GaLa3 in P63/mmc, no. 194 / GGA-PBE / net spin moment 0.00 μ_B/atom
GaK3F6 in Fm-3m, no. 225 / HSE / calculated minimum direct band gap 8.30 eV
full-Heusler AlVFe2 / GGA-PBEsol / thermal pressure coefficient at room temperature (PBEsol) 5.20 MPa/K
marcasite-type FeP2 / Boltzmann equation in r²SCAN / directionally averaged lattice thermal conductivity κ_L at room temperature from the r2SCAN phonon BTE 79.32 W/(m·K) / κ_ph anisotropy (most conductive over least conductive direction) at room temperature in r2SCAN 1.2 / lowest directional κ_L at room temperature (r2SCAN) 73.66 W/(m·K) / mean fractional phonon linewidth at room temperature from r²SCAN Boltzmann transport calculations 0.2 %
BeK4Sb2 in R-3m, no. 166 / HSE / calculated energy gap 1.69 eV
NiK2F6 in Fm-3m, no. 225 / r²SCAN+rVV10 / E_form -2.53 eV per atom; vs measured: formation enthalpy = -2.261 eV per atom (at 298 K, by solution calorimetry)
Sc2Pt3Si2 in Pbam / r²SCAN / r.m.s. velocity on the Fermi surface 3.59 10⁵ m/s
Nb3Tl in Pm-3n / GGA-PBEsol / crystallographic density D_x 10.91 g/cc / electronic density of states at the Fermi level N(E_F) 1.47 per eV per atom
ZnKAs in P63/mmc, no. 194 / G₀W₀@r²SCAN (with r²SCAN's spin-orbit coupling added) / calculated direct bandgap E_g,dir (G0W0 with SOC) 1.39 eV / calculated G₀W₀+SOC gap difference E_g(direct) − E_g(fundamental) 0.00 eV
KMgAs in P63/mmc / r²SCAN+rVV10 / E_form -0.70 eV per atom
cubic ZnLiSb / r²SCAN / crystallographic density D_x 5.05 g/cc / cohesive energy 2.31 eV per atom; vs measured: ZnLiSb (GaGeLi type, P63mc): density = 5.222 g/cm³
BiBa2Br in R-3m, no. 166, gap: own, wavelength: 2000, thickness: 500 / r²SCAN+rVV10 with independent particles and r²SCAN+rVV10's gap, where absorption reaches 1 per μm (remark: by direct transitions alone, 0.13 eV above the indirect gap) / threshold energy hν for an absorption coefficient of 1 per micron 1.12 eV
Heusler AlAu2Sc / r²SCAN / volume per atom 17.6 Å³ per atom
PdZr2H2 in I4/mmm, no. 139 / linear response in PBEsol / electron-phonon coupling constant λ 0.62
Ca2BiCl in R-3m / r²SCANh / calculated energy gap 1.30 eV
WRh3 in P63/mmc / r²SCAN / E_form -0.28 eV per atom
HgTl2GeTe4 in I-42m, no. 121 / r²SCAN+rVV10 / crystallographic density D_x 7.84 g/cc / cohesive energy 2.68 eV per atom
Cs2KYCl6 in Fm-3m / r²SCAN+rVV10 / shear modulus G 10 GPa / modulus of elasticity 25 GPa
K4BeAs2 in R-3m / Boltzmann equation in r²SCAN+rVV10 / isotropically averaged lattice contribution to the thermal conductivity at room temperature (vdW-corrected r2SCAN) 1.38 W/(m·K)
TaNaF6 in Fm-3m, no. 225 / r²SCAN (remark: without LO-TO splitting) / highest optical phonon frequency at Γ 705 cm-1
Pt4Si (113) surface in P4/nmm, no. 129 / r²SCAN / WF 5.49 eV
HfRb2F6 in P-3m1, no. 164 / r²SCAN+rVV10 / compression modulus 33 GPa
FeNb4Si in P4/mcc, no. 124 / r²SCAN / volume per atom 16.2 Å³ per atom
Th2CN in R-3m / GGA-PBEsol / bulk resistivity at room temperature 28.2 micro-ohm cm
Cs2GeF6 in P-3m1, no. 164 / r²SCAN / crystallographic density D_x 4.61 g/cc / decomposition energy ΔE_d (compound minus competing phases) 6 meV/atom / cohesive energy 4.18 eV per atom; vs measured: Cs2GeF6 (I1_1, Fm-3m): density = 4.1 g/cm³
ZrBeB in P-6m2 / r²SCAN / frequency of the lowest Γ-point optical mode 322 cm-1 / maximum phonon frequency ω_max at the Gamma point (no NAC) 689 cm-1
β-HfNBr in R-3m, no. 166 / r²SCAN+D4, averaged at 300 K / avg. m_h* 1.18 m_e
Al2NiCe in Cmcm, no. 63 / r²SCAN (remark: the magnetic order is undecided) / net spin moment 0.00 μ_B/atom
SnZnF6 in Fm-3m, no. 225 / PBEsol, of the electrons alone / real part of the refractive index 1.492 / Δn 0.000
Heusler AlPd2Sc / r²SCAN / net spin moment 0.00 μ_B/atom
InMg2AgS4 in Pmn21, no. 31, temperature: 300, bands: hse06, carriers: holes, doping: 19 / derived from HSE06 and from r²SCAN's bands fitted to HSE06's (with spin-orbit coupling) / calculated band gap with SOC 2.87 eV
K2SiF6 in P-3m1 / GGA-PBEsol / calculated energy gap 7.44 eV; vs measured: K2SiF6 (Fm-3m): optical gap = 9.6 eV (powder, 7.3 K, exciton peak in synchrotron VUV luminescence excitation spectrum)